WC predicts that a two-dimensional crystal of Hf₂ZrTaSe₈ (-1% in-plane uniaxial strain perpendicular to the shortest lattice vector) has an electronic DOS in a window of about ±0.2 eV centered on the Fermi energy of 0.304 states/eV per atom. RPBE predicts that B2 NiAl [Pm-3m] has an atomic volume of 12.4 Å3/atom. Experiment gives NiAl (Pm-3m) a volume of 11.96 Å³/atom (diffraction). optB88-vdW predicts that ZnAuAg₂ [Pmm2] has an atomic volume of 16.8 Å3/atom. PBEsol predicts that ZrSiO₄ [P-4m2] (pressurized to 5 GPa) has a mass density of 5.217 g cm⁻³. Experiment gives ZrSiO4 (phase not stated) at ambient pressure a density of 4.69 g/cm³. PBE predicts that HfGeO₄ [P-4m2] (pressurized to 8 GPa) has a relative change in volume ΔV/V_0 of -4.880 %. GW (G₀W₀@PBE) predicts that MgScTe₂I [I-4m2] has a calculated direct gap E_g,dir of 2.021 eV. PBEsol predicts that a two-dimensional crystal of CuSnO₂ has a lowest q = 0 optical phonon frequency ν_opt (minus sign if imaginary) of 152.8 cm⁻¹. MS2 predicts that Al2SbAs [R3m] (-0.8% biaxial strain in the (0001) plane) (remark: doubtful: it includes the strain energy of another functional's geometry) has a strain energy E_s of -2.260 meV atom⁻¹. PBE predicts that K2NaMnF6 [I4/mmm] (+2.4% biaxial strain in the (001) plane) has an ε_zz (z normal to the (001) plane) of -1.255 %. PBE+U predicts that Li₃Fe₄CoO₈ [P-1] has a highest spin moment of any atom of 4.270 μB. r2SCAN predicts that t-ZrO₂ has a G_VRH of 75.04 GPa, a VRH-averaged elastic modulus E of 199.3 GPa, a C11 of 379.8 GPa, a C12 of 228.5 GPa and a C13 of 66.96 GPa. When ZrO2 (P42/nmc) is measured, the Young's modulus is 210 GPa (tetragonal, ceramic, Y2O3-stabilised (Y-TZP)). When ZrO2 (monoclinic, P21/c) is measured, the shear modulus is 96.5 GPa. PBE gives 4H-ZnS (-1.5% (0001) biaxial strain) an atomic volume of 19.7 Å3/atom. Experimentally, unstrained ZnS (4-layer polytype, P63mc) has a volume of 19.81 Å³/atom (diffraction).